When HfSiC2 [#186] is calculated with GGA-PBE, the directional harmonic mean hole mass ⟨1/m_h*⟩⁻¹ is 1.311 m_0. When α-gallia (under uniaxial strain of +2% in the [0001] direction) is calculated with DFT-LDA, the directional harmonic mean hole mass ⟨1/m_h*⟩⁻¹ is 1.293 m_0, the strain energy per atom is 3.497 meV per atom and the σ (uniaxial, tension positive) is 5.842 GPa. We ran GGA-PBEsol on rock salt barium sulphide [#225] and found that its directional harmonic mean hole mass ⟨1/m_h*⟩⁻¹ is 0.575 m_0. We ran GGA-PBE on Zn2MgCdSe4 [#111] and found that its directional harmonic mean hole mass ⟨1/m_h*⟩⁻¹ is 0.277 m_0. When TiHfLaLiO6 [#216] is calculated with GGA-PBE (remark: doubtful), the directional harmonic mean hole mass ⟨1/m_h*⟩⁻¹ is 1.460 m_0. We ran PW91 on Au8O3S [#111] (+0.8% (001) biaxial strain) and found that its directional harmonic mean hole mass ⟨1/m_h*⟩⁻¹ is 0.269 m_0. When Na4FeO3 [Cc] (-1% uniaxial strain along [001]) is calculated with r2SCAN meta-GGA (remark: doubtful), the directional harmonic mean hole mass ⟨1/m_h*⟩⁻¹ is 2.845 m_0. We ran GGA-PBEsol on olivine LMP (under uniaxial strain of +1.5% in the [001] direction) (remark: not the ground state) and found that its directional harmonic mean hole mass ⟨1/m_h*⟩⁻¹ is 3.050 m_0, its maximum local spin moment is 4.504 μ_B, its strain energy per atom is 0.877 meV per atom and its σ (uniaxial, tension positive) is 2.086 GPa. When unstrained LiMnPO4 (olivine, Pnma) is measured, the ordered moment is 4.29 μB (for Mn). We ran PBE+D3(BJ) on AlBNP [#187] and found that its directional harmonic mean hole mass ⟨1/m_h*⟩⁻¹ is 1.001 m_0. When Sn2HfBa3O9 [#164] is calculated with GGA-PBE (remark: doubtful), the directional harmonic mean hole mass ⟨1/m_h*⟩⁻¹ is 1.076 m_0. We ran GGA-PBE on rock salt calcium sulphide (-0.75% (001) biaxial strain) and found that its directional harmonic mean hole mass ⟨1/m_h*⟩⁻¹ is 0.500 m_0, its strain energy per atom is 1.267 meV per atom and its average in-plane stress (tensile positive) is -1.094 GPa. When HfSnSi2O8 [#44] is calculated with GGA-PBEsol, the directional harmonic mean hole mass ⟨1/m_h*⟩⁻¹ is 1.590 m_0. When ZnTlY3P4 [#215] is calculated with GGA-PBE, the directional harmonic mean hole mass ⟨1/m_h*⟩⁻¹ is 0.816 m_0. When a 2D sheet of ZrHf2Se6 (+3% in-plane biaxial strain) is calculated with GGA-PBEsol, the directional harmonic mean hole mass ⟨1/m_h*⟩⁻¹ is 0.178 m_0, the strain energy per atom is 17.55 meV per atom and the mean normal membrane stress (tension positive) is 2.240 N/m. When ScLaB2S6 [#148] is calculated with revTPSS, the directional harmonic mean hole mass ⟨1/m_h*⟩⁻¹ is 0.697 m_0. When Ag4ClI3 [#156] is calculated with PBE+D3(BJ), the directional harmonic mean hole mass ⟨1/m_h*⟩⁻¹ is 0.647 m_0, the shear modulus (VRH average) is 5.83 GPa, the isotropic Young's modulus in the Voigt–Reuss–Hill (VRH) scheme is 15.97 GPa, the C11 is 31.51 GPa and the C12 is 23.10 GPa.